compound	space group	system	experiment	functional	remark	highest zone-center phonon frequency [cm-1]
CaAg3Ga	I4mm	-	-	GGA-PBEsol	without LO-TO splitting	213
AlB2-type ZrB<sub>2</sub>	No. 191	-	-	r²SCAN	without LO-TO splitting	769
Pt1 S6 Se2 Sn3	No. 156	-1.2% [11-20] uniaxial strain	-	r2SCAN+D3(BJ)	without LO-TO splitting	363
hafnium carbide (Hf<sub>3</sub>C<sub>2</sub>)	No. 164	using the Sc<sub>3</sub>C<sub>2</sub> cell parameters	-	PET-MAD-S 1.6 (machine-learned potential)	doubtful: it relaxed to a cell whose proportions differ from the given one's by over 8%; without LO-TO splitting	545
ordered In<sub>0.25</sub>Ga<sub>0.25</sub>Al<sub>0.5</sub>N	No. 111	-	-	GGA-PBEsol	without LO-TO splitting	667
barium cadmium fluoride (BaCdF<sub>4</sub>)	No. 36	using the BaMgF<sub>4</sub> cell parameters	-	r²SCAN	without LO-TO splitting	506
bismuth tungsten oxide (Bi<sub>2</sub>WO<sub>6</sub>)	No. 41	at 6 GPa	Bi2WO6 (orthorhombic Aurivillius, Pca21) at ambient pressure: highest zone-centre phonon 816 cm⁻¹ (powder, 300 K, Raman)	GGA-PBEsol	without LO-TO splitting	1014
Heusler MnPd<sub>2</sub>In	-	(001) plane strained biaxially by -0.75%	-	GGA-PBEsol	without LO-TO splitting	190
Ag-Cu compound Ag<sub>2</sub>Cu<sub>3</sub>	No. 166	-	-	MACE-MPA-0 (machine-learned potential)	without LO-TO splitting	268
HfTiSi2O8	C222	-2.25% uniaxial strain along [010]	-	r²SCAN	without LO-TO splitting	914
CaAu2GaAl	I-4m2	-	-	GGA-PBEsol	without LO-TO splitting	257
Ag2ZnSiS4	I-4	+1.6% uniaxial strain along [110], other dimensions held	-	GGA-PBEsol	without LO-TO splitting	479
Ge1 Li2 Mo1 N4	No. 82	(001) plane strained biaxially by -1%	-	HSE	without LO-TO splitting	961
Mg-Sc-Ag compound Mg<sub>3</sub>ScAg<sub>4</sub>	No. 123	-	-	GGA-PBEsol	without LO-TO splitting	249
potassium bromide (KBr<sub>2</sub>)	No. 166	-	-	r²SCAN	without LO-TO splitting	225
P1 S3 Sn1	No. 148	-2% [11-20] uniaxial strain	-	r2SCAN+rVV10	without LO-TO splitting	567
vanadium tungsten boride (VWB<sub>4</sub>)	No. 71	-	-	GGA-PBEsol	without LO-TO splitting	890
Ti-Mn-Fe compound Ti<sub>3</sub>Mn<sub>2</sub>Fe	No. 123	+3% (001) biaxial strain, out-of-plane dimension fixed	-	PET-OMat-S (machine-learned potential)	without LO-TO splitting	298
HgZnS2	Pmn21	-	-	PET-OMAD-S (machine-learned potential)	without LO-TO splitting	318
calcium chromium manganese phosphide (CaCrMnP<sub>2</sub>)	No. 119	(100) plane strained biaxially by -3%	-	r²SCAN	doubtful; without LO-TO splitting	401
Ba-Ag-Ga compound Ba<sub>2</sub>AgGa	No. 160	-	-	SevenNet-l3i5 (machine-learned potential)	without LO-TO splitting	78
Sc-Pd-Pt compound Sc<sub>2</sub>Pd<sub>3</sub>Pt	No. 166	using the Sc<sub>2</sub>Co<sub>3</sub>Pt cell parameters	-	HSE	without LO-TO splitting	448
V-Cu compound V<sub>3</sub>Cu	No. 65	at 20 GPa	-	PET-OMat-S (machine-learned potential)	without LO-TO splitting	331
sodium titanium chromium sulfide (Na<sub>2</sub>TiCrS<sub>4</sub>)	No. 10	using the Na<sub>2</sub>TiCrSe<sub>4</sub> cell parameters	-	MACE-MPA-0 (machine-learned potential)	without LO-TO splitting	267